DFT results

We ran PBEsol on IrAlLi<sub>2</sub>O<sub>4</sub> (P2/m, No. 10) and found that its volume per atom is 8.9 Å³ per atom. When rocksalt cadmium(II) selenide (-1% (001) biaxial strain) is calculated with r2SCAN+D3(BJ), the volume per atom is 22.3 Å³ per atom. When unstrained CdSe (P63mc) is measured, the volume is 28.05 Å³/atom (diffraction). We ran LDA on Sr2AuSb (P4/mmm) and found that its volume per atom is 28.2 Å³ per atom. When Cd<sub>2</sub>SiO<sub>4</sub> (cadmium orthosilicate) (Pbam, No. 55) is calculated with OFR2, the volume per atom is 10.9 Å³ per atom. When Ni<sub>3</sub>CuRh<sub>2</sub> (Cmmm, No. 65) is calculated with r2SCAN+rVV10, the volume per atom is 11.9 Å³ per atom. We ran PET-MAD-S 1.6 (machine-learned potential) on CuSr<sub>2</sub>O<sub>4</sub> (I4/mmm, No. 139) and found that its volume per atom is 13.0 Å³ per atom. When Ga<sub>3</sub>N<sub>2</sub>P (I-4m2, No. 119) is calculated with N12, the volume per atom is 13.7 Å³ per atom. When Ga<sub>2</sub>AuCu<sub>3</sub>Ca<sub>4</sub> (Cm, No. 8) (+2% (001) biaxial strain) is calculated with r2SCAN, the volume per atom is 21.8 Å³ per atom. When Co<sub>3</sub>MnBa<sub>2</sub>Sb<sub>4</sub> (C222, No. 21) is calculated with PBEsol, the volume per atom is 22.5 Å³ per atom. When HfNbSi2C4 (P3m1) (-1.5% biaxial strain in the (0001) plane) is calculated with r2SCAN, the volume per atom is 12.4 Å³ per atom. When ZnS (zinc monosulfide) (P6<sub>3</sub>mc, No. 186) (+1% (0001) biaxial strain) is calculated with Stillinger-Weber (force field), the volume per atom is 19.9 Å³ per atom. As measured, unstrained ZnS (16-layer polytype, P63mc) has a volume of 19.78 Å³/atom (diffraction). We ran HSE06+D3 on RuHfI<sub>4</sub>Br<sub>2</sub> (C2/m, No. 12) and found that its volume per atom is 35.4 Å³ per atom. When MgPb5SSe5 (P2/m) (+4.5% biaxial strain in the (001) plane) is calculated with LDA, the volume per atom is 26.6 Å³ per atom. When InNa<sub>3</sub>I<sub>5</sub>Cl (P1, No. 1) is calculated with r2SCAN+D3(BJ)-ATM, the volume per atom is 35.0 Å³ per atom. When Bi<sub>2</sub>Sr<sub>3</sub>Se<sub>6</sub> (R-3m, No. 166) (-1.5% uniaxial deformation along [1-100]) is calculated with MACE-MPA-0+D3(BJ) (machine-learned potential), the volume per atom is 29.2 Å³ per atom. When Ti<sub>3</sub>Te (Pm-3n, No. 223) is calculated with LDA, the volume per atom is 16.4 Å³ per atom.